First-principles data

| Compound | Symmetry | observed | Method | Energy of formation [eV/atom] |
|---|---|---|---|---|
| MoS2Te4W2 | #156 | - | r2SCAN+rVV10 | -0.34 |
| Al3AuCa3Sn2 | #189 | - | DFT (r2SCAN) | -0.62 |
| Ga6Ir2Rh | #164 | - | DFT (r2SCAN) | -0.45 |
| Hf4AsTe5 | C2/m | - | r2SCAN+rVV10 | -0.96 |
| NiBi3 | Im-3 | NiBi3 (Pnma): formation enthalpy = -8.001 kJ/mol (298.15 K, solution calorimetry in liquid Bi) | r2SCAN+rVV10 | 0.01 |
| Na5P4SrTa | #9 | - | DFT (r2SCAN) | -0.78 |
| Sr4Rh3Zn | Pmm2 | - | DFT (r2SCAN) | -0.28 |
| Zr3Co | I-42m | - | DFT (r2SCAN) | -0.09 |
| Cl6H2Mn | #15 | - | r2SCAN+U+rVV10 | -0.76 |
| AuFr5O2Te | #123 | - | r2SCAN+rVV10 | -1.13 |
| RbCo2Cl6 | C2/c | - | r2SCAN+U+rVV10 | -1.10 |
| Ga4La5Sc4 | #87 | - | DFT (r2SCAN) | -0.45 |
| LaPt3Ge2 | P63/mmc | - | DFT (r2SCAN) | -0.85 |
| Cm4TiO4Se4 | #12 | - | DFT (r2SCAN) | -2.79 |
| Cl12K3Pb4 | #204 | - | r2SCAN+rVV10 | -1.60 |
| Ti4VPd | C2/m | - | DFT (r2SCAN) | -0.24 |
| F12InK6 | #148 | - | DFT (r2SCAN) | -2.51 |
| Rb3Cd2MnCl9 | P-3m1 | - | r2SCAN+U+rVV10 | -1.80 |
| Y4AgZnAl2 | R-3m | - | DFT (r2SCAN) | -0.40 |
| CaFeN3 | #51 | - | DFT (r2SCAN) | -0.45 |
| FeMnSi | #189 | - | DFT (r2SCAN) | -0.34 |
| CaGaF5 | P212121 | - | DFT (r2SCAN) | -3.46 |
| Br2Cl2K2Mg | #139 | - | r2SCAN+rVV10 | -2.10 |
| FrTiVF6 | Imma | - | r2SCAN+U | -3.36 |